ScGaN₂ in P3m1 / PBE / stiffness matrix element C33: 197.3 GPa / stiffness matrix element C44: 52.60 GPa
SnNF in F-43m / PBE+U / V/N: 12.4 Å3/atom
hafnium silicon telluride in P4/nmm / PET-MAD-S 1.6 (machine-learned potential) (remark: without LO-TO splitting) / top zone-centre optical mode: 319 cm-1
Ge2BiSb3Te8 in Cm, -2.4% uniaxial strain along [100] / HSE06@PBE (remark: doubtful: the k-points may have missed a band edge, or a crossing of bands) / calculated band gap E_g: 0.35 eV
Ba₃LaTaAl₃O₁₂ in Amm2 / r²SCAN (remark: doubtful: it includes the strain energy of another functional's geometry) / ΔE_f: -3.22 eV/atom
rock-salt silicon carbide in Fm-3m, +3% (001) biaxial strain, out-of-plane dimension fixed / PET-OMat-S (machine-learned potential) / strain energy per atom: 25.36 meV atom⁻¹ / mean in-plane stress (negative in compression): 13.66 GPa
InGa₂Al₂As₅ in I-4m2, (001) plane strained biaxially by +2% / PBE+D3(BJ) / average electron effective mass: 0.04 mₑ
KSrCO₃F in P-6m2, under uniaxial strain of +1.5% in the [0001] direction / PBEsol / cell parameter a: 5.226 Å / unit cell dimension c: 4.765 Å / density: 3.030 g/cm^3 / mean nearest-neighbor separation: 1.842 Å / shortest Sr nearest-neighbour distance: 2.383 Å / longest Sr–X distance (X = first-shell neighbor): 2.622 Å [lab value: unstrained KSrCO3F (P-6m2): a = 5.26, c = 4.696 Å]